First-principles data

Calculations on WF5 (tungsten pentafluoride) [C2/m] with rev-vdW-DF2 yield an atomic volume of 13.8 Å^3/atom.
With r2SCAN, we obtain for Sr2PdLiAs2 [P-6m2] (uniaxially strained by -1% along [010]) an atomic volume of 23.5 Å^3/atom.
Calculations on SnCd3SSe3 [I4mm] with MACE-MPA-0 (machine-learned potential) yield an atomic volume of 23.9 Å^3/atom.
Calculations on Li3VSe4 [Imm2] with PBEsol yield an atomic volume of 24.5 Å^3/atom.
Calculations on ordered SnS0.75Te0.25 [Amm2] ((100) biaxial strain, ε = +0.8%) with r2SCAN yield an atomic volume of 27.5 Å^3/atom.
As measured, GeO2 (P42/mnm) has a volume of 9.26 Å³/atom (diffraction). Calculations on alpha-PbO2-type germania with HSE06 yield an atomic volume of 9.1 Å^3/atom.
With PBEsol, we obtain for IrRh3Ni12 [Imm2] an atomic volume of 12.6 Å^3/atom.
Calculations on Ca5Tl4Sn [P4/mmm] with MACE-MPA-0 (machine-learned potential) yield an atomic volume of 29.4 Å^3/atom.
Calculations on Mg2Zn5Se2Te5 [R3m] with optB88-vdW yield an atomic volume of 29.3 Å^3/atom.
When C6H6N4O2 (P-1) at ambient pressure is measured, the volume is 9.31 Å³/atom (153 K, diffraction). With r2SCAN+D3(BJ)-ATM, we obtain for C6H6N4O2 [P-1] (pressurized to 2 GPa) an atomic volume of 8.3 Å^3/atom.
Calculations on InGa3SbAs3 [P3m1] with r2SCAN yield an atomic volume of 25.7 Å^3/atom.
With PBEsol+D3(BJ), we obtain for Ga4P3Bi [I-42m] an atomic volume of 22.3 Å^3/atom.
With r2SCAN, we obtain for Ag4Sn3Se8 [R-3m] ((11-20) biaxial strain, ε = -1.6%) an atomic volume of 24.6 Å^3/atom.
In experiments on unstrained Bi2Se3 (Pnma), the volume is 28.11 Å³/atom (diffraction). Calculations on orthorhombic bismuth(III) selenide [Pnma] ((001) biaxial strain, ε = +1.5%) with PBEsol yield an atomic volume of 28.0 Å^3/atom.
Calculations on Sc6Ru4FeCo [P4/mmm] (uniaxially strained by +1% along [100]) with r2SCAN (remark: doubtful) yield an atomic volume of 16.4 Å^3/atom.
Calculations on C6HI2N3O6 [C2] with r2SCAN+D3(BJ) yield an atomic volume of 15.1 Å^3/atom.
With PBEsol, we obtain for InNaO [Pmmm] (at 2.5 GPa) an atomic volume of 15.8 Å^3/atom.
Calculations on Fe2Si (diiron silicide) [P-3m1] (nonmagnetic calculation) with r2SCAN yield an atomic volume of 10.2 Å^3/atom.
With HSE06, we obtain for NaSrPbNbO6 [F-43m] an atomic volume of 13.5 Å^3/atom.
Calculations on CrPd9Au2 [I4/mmm] (I4/mmm ordered phase, 56% dissimilar pairs) with MACE-MPA-0 (machine-learned potential) yield an atomic volume of 15.8 Å^3/atom.
In experiments on unstrained InTaO4 (P2/c), the volume is 11.98 Å³/atom (diffraction). With r2SCAN, we obtain for wolframite indium tantalate ((010) biaxial strain, ε = -1%) an atomic volume of 12.0 Å^3/atom.
Calculations on AgAuCu4 [C2/m] (-0.5% uniaxial strain along [010]) with PBEsol yield an atomic volume of 13.4 Å^3/atom.
Calculations on Ru7Rh2Ni [P3m1] with HISS yield an atomic volume of 12.9 Å^3/atom.
When Ba2CaCu2Tl2O8 (I4/mmm) at ambient pressure is measured, the volume is 14.52 Å³/atom (diffraction). Calculations on Ba2CaCu2Tl2O8 [I4/mmm] (pressurized to 4 GPa) with PBEsol yield an atomic volume of 13.9 Å^3/atom.
With r2SCAN, we obtain for Cu2MnSiSe4 [I-42m] an atomic volume of 21.7 Å^3/atom.
Calculations on IrAgCu2Co4 [P3m1] with MACE-MPA-0 (machine-learned potential) yield an atomic volume of 13.4 Å^3/atom.
Calculations on Mg6Te5Se [C2/m] with LAK yield an atomic volume of 26.0 Å^3/atom.
With PET-OMAD-S (machine-learned potential), we obtain for ZrMoW [Imma] an atomic volume of 18.0 Å^3/atom.
Calculations on ZnMg5Se4Te2 [P3m1] with PBEsol yield an atomic volume of 27.7 Å^3/atom.
Calculations on Al5N2As2Sb [Cm] with PBEsol yield an atomic volume of 17.4 Å^3/atom.
Calculations on ScZn2Ga [Cmcm] with PET-OMat-S (machine-learned potential) yield an atomic volume of 17.0 Å^3/atom.
With PBEsol, we obtain for CdHg2Zn2Se5 [R3m] an atomic volume of 26.0 Å^3/atom.